Calculated properties

Calculations on La2MoO6 (I41/acd, tetragonal) with HSE06 yield a calculated least direct gap of 4.39 eV, a density of 5.78 g/cm³ and an energy above competing phases of -63 meV/atom. In the lab, La2MoO6 (I41/acd) shows an optical gap of 3.65 eV (at an unstated temperature, by reflection spectroscopy, on a powder).